Within DFT (r2SCAN), a two-dimensional crystal of AsNbTe4 (remark: doubtful: it includes the strain energy of another functional's geometry) is found to have a ΔH_f of -0.1 eV atom⁻¹.

Within PBE+D3(BJ), ordered MoS1.5Se0.5 in #31 (biaxial ε_∥ = -1.5%, (010) plane) is found to have a strain energy E_s of 7.274 meV/atom and a mean in-plane stress (negative in compression) of -4.225 GPa.

Ge4Ni3Pt in #6 (biaxially strained by +1% in the (100) plane, cell otherwise fixed) was studied in DFT-PBEsol, where its N(E) within ~0.2 eV of E_F equals 0.374 states/eV per atom.

Within GW (G₀W₀@PBE), ordered Mg0.5Zn0.5S in #115 is found to have a calculated band gap of 4.0 eV.

ZnCdSe2 in P3m1 (+2.4% biaxial strain in the (0001) plane) was studied in DFT-PBE, where its m_e* equals 0.07 m_0.

Within DFT-PBEsol, a two-dimensional crystal of BiInSb4Te9 (-0.8% in-plane biaxial strain) is found to have a m_h* (harmonic average over directions) of 0.345 m_0, a strain energy E_s of 0.977 meV/atom and a mean in-plane stress (σ_xx + σ_yy)/2 (negative in compression) of -0.621 N/m.

When SrHfO3 (Pnma) is measured, the band gap is 6.1 eV (film, spectroscopic ellipsometry). Within AM05, cubic SrHfO3 in Pm-3m is found to have a calculated minimum vertical band gap of 3.990 eV.

Hf2Se4Te2Ti in #156 (biaxial ε_∥ = +1.6%, (0001) plane) was studied in r2SCAN+D3(BJ), where its strain energy E_s equals 4.961 meV/atom and its mean in-plane stress (negative in compression) equals 1.895 GPa.

Ag2Cu3PdSn2 in #6 (-2.4% strain along [100], no Poisson relaxation) was studied in TPSS, where its N(E) within ~0.2 eV of E_F equals 0.315 states/eV per atom.

Al2CoCu in #67 (biaxial ε_∥ = -1.5%, (001) plane) was studied in LDA (VWN), where its calculated band gap equals 0.0 eV.

Al2In2O3S3 in #146 (at p = 15 GPa) was studied in DFT (r2SCAN), where its N(E) within ~0.2 eV of E_F equals 0.142 states/eV per atom.

Within rev-vdW-DF2, InGe2BiSe5 in P3m1 is found to have a ΔH_f of -0.3 eV atom⁻¹.

MoN2Nb in #164 (uniaxially strained by -4.5% along [0001]) was studied in rSCAN, where its N(E) within ~0.2 eV of E_F equals 0.388 states/eV per atom and its mean Fermi velocity ⟨v_F⟩ equals 6.009 10⁵ m/s.

Co4EuSn6 in #121 was studied in PBE+U, where its unit cell dimension a equals 6.787 Å and its lattice parameter c equals 9.392 Å.

CaPbTe2 in #123 (biaxial ε_∥ = +2.4%, (001) plane) was studied in optB88-vdW, where its calculated minimum vertical band gap equals 1.150 eV.

cubic perovskite CaCsF3 was studied in DFT (r2SCAN), where its V/N equals 19 A^3/atom.

BInN2 in #160 was studied in DFT (r2SCAN), where its m_h* (harmonic average over directions) equals 0.359 m_0.

In experiments on BaS2 (C2/c), the volume is 29.04 Å³/atom (diffraction). Within PET-OMAD-S+D3(BJ) (machine-learned potential), BaS2 in #15 is found to have a V/N of 27 A^3/atom.

Within GFN1-xTB (tight binding), ordered Ga0.75Al0.25P0.75As0.25 in #8 (biaxial ε_∥ = +3%, (010) plane) is found to have a strain energy E_s of 16.40 meV/atom and a mean in-plane stress (negative in compression) of 3.777 GPa.

Within RPBE, Ba2O6SnZr in #225 is found to have a ΔH_f of -2.6 eV atom⁻¹.

Within DFT-PBE, C2TiV in #123 is found to have a ΔH_f of -0.7 eV atom⁻¹.

Experimentally, unstrained AlNSc3 (cubic, Pm-3m) has a Young's modulus of 249 GPa. inverse perovskite AlNSc3 (using the Sc3InN cell parameters) was studied in DFT (LDA), where its N(E) within ~0.2 eV of E_F equals 0.453 states/eV per atom, its G_Hill equals 90.15 GPa, its Young's modulus E in the Hill approximation equals 213.0 GPa, its elastic modulus C11 equals 237.2 GPa, its elastic modulus C12 equals 48.58 GPa and its elastic modulus C44 equals 87.47 GPa.

Within DFT (r2SCAN), Ge5SnN8 in Pm (+1% biaxial strain in the (100) plane) is found to have a m_e* of 0.22 m_0.

Within Stillinger-Weber (force field), SSeTeZn3 in #156 (biaxial ε_∥ = -1.5%, (0001) plane) is found to have a strain energy E_s of 6.668 meV/atom and a mean in-plane stress (negative in compression) of -3.036 GPa.

CrLi2O3 in #12 was studied in AM05 (remark: not the ground state), where its net spin moment equals 0.0 μB/atom.

A sheet of V2MoO8 was studied in DFT-PBE (remark: doubtful), where its E_vac − E_VBM equals 8.4 eV.

C3Si2Ta in #156 was studied in vdW-DF2, where its N(E) within ~0.2 eV of E_F equals 0.332 states/eV per atom.

Hg4SSe3 in P3m1 (on the lattice of Cd4SSe3) was studied in DFT-PBEsol, where its min. optical phonon freq. at Γ (imag. as negative) equals 16.83 1/cm.

In the lab, Al (Fm-3m) shows a C44 of 28.5 GPa (cubic, single crystal, 298 K). fcc Al was studied in DFT-PBE, where its elastic modulus C44 equals 35.91 GPa.

As measured, NY (Fm-3m) has a density of 5.9 g/cm³ and a = 4.877 Å (NaCl type, 296 K). rock-salt NY in #225 was studied in DFT-PBEsol, where its density equals 5.973 g/cm³, its average nearest-neighbour interatomic distance equals 2.428 Å, its unit cell dimension a equals 4.855 Å and its average distance from the Y site to its 6 nearest neighbors equals 2.428 Å.

ordered Si1.5Ge0.5C in #156 was studied in DFT-PBEsol, where its N(E) within ~0.4 eV of E_F equals 0.141 states/eV per atom.

Within HSE06@PBE, Cs2Sn2Cl5Br in Cmmm is found to have a calculated minimum vertical band gap of 0.987 eV.